Computed values

At the r2SCAN meta-GGA level, GaAl3BP5 (space group R3m) (+1% biaxial strain in the (10-10) plane) shows a volume of 19 Å³ per atom.

At the DFT (PBEsol) level, Y3FeIn5 (space group P-62m) (remark: not the ground state) shows a volume of 23 Å³ per atom.

At the DFT (PBEsol) level, Pt5Ag (space group Cmmm) shows a volume of 15 Å³ per atom.

At the PET-MAD-S 1.6+D3(BJ) (machine-learned potential) level, coesite (SiO2) (space group C2/c) (-0.8% uniaxial strain along [001]) shows a volume of 11 Å³ per atom. In the lab, unstrained SiO2 (C2/c) shows a volume of 11.39 Å³/atom (diffraction).

At the r2SCAN meta-GGA level, MnIrP (space group P-62m) shows a volume of 14 Å³ per atom.

According to DFT (PBEsol), Hf2MoGa2 (space group P4/mbm) has a volume of 17 Å³ per atom.

At the r2SCAN meta-GGA level, Cs2InF5 (space group P4/mmm) (+1.5% biaxial strain in the (001) plane) shows a volume of 24 Å³ per atom.

At the HSE06 hybrid DFT level, K4Mg2SnSi (space group Amm2) shows a volume of 37 Å³ per atom.

At the DFT (PBEsol) level, Nb4W2CoPt (space group R-3m) shows a volume of 16 Å³ per atom.

According to HISS, NbCu7 (space group Fm-3m) (remark: doubtful) has a volume of 13 Å³ per atom.

According to SevenNet-0 (machine-learned potential), Y2FeNiGe4 (space group Amm2) has a volume of 18 Å³ per atom.

At the HSE06 hybrid DFT level, Al2Si2S5O (space group Cm) shows a volume of 18 Å³ per atom.

According to HSE06 hybrid DFT, PdIn5 (space group P4/mmm) (+1.5% uniaxial strain along [110]) has a volume of 25 Å³ per atom.

According to DFT (PBEsol), Hg4Zn2S3Te3 (space group P3m1) (at 3 GPa) has a volume of 26 Å³ per atom.

According to DFT-LDA, GaBiSe2Te (space group P3m1) (+0.8% biaxial strain in the (0001) plane) has a volume of 26 Å³ per atom.

According to PET-MAD-S 1.6 (machine-learned potential), PdCd (space group Pm-3m) has a volume of 17 Å³ per atom. In the lab, PdCd (P4/mmm) shows a volume of 16.64 Å³/atom (diffraction).

According to rVV10, C22F14 (space group C2/m) (at 4 GPa) has a volume of 11 Å³ per atom. In the lab, C22F14 (C2/m) at ambient pressure shows a volume of 12.50 Å³/atom (diffraction).

According to r2SCAN-L, TiCu6Al (space group Pmm2) has a volume of 13 Å³ per atom.

At the DFT (PBEsol) level, CaC4O4 (space group I4_1/amd) shows a volume of 14 Å³ per atom.

At the HSE06 hybrid DFT level, Pb5SSe4 (space group C2/m) shows a volume of 29 Å³ per atom.

At the rev-vdW-DF2 level, TiTeSe2 (space group Pm) (+3.6% uniaxial strain along [100]) shows a volume of 24 Å³ per atom.

At the TPSS level, Rh (space group Fm-3m) (-1% biaxial strain in the (110) plane) shows a volume of 14 Å³ per atom. Experimentally, unstrained Rh (Fm-3m) has a volume of 13.75 Å³/atom (diffraction).

At the rVV10 level, C26H10N4S4 (space group P-1) shows a volume of 12 Å³ per atom. Experimentally, it has a volume of 12.22 Å³/atom (298 K, diffraction).

At the DFT (PBEsol) level, TiFeSn (space group P6_3/mmc) shows a volume of 15 Å³ per atom. Experimentally, TiFeSn (F-43m) has a volume of 21.14 Å³/atom (diffraction).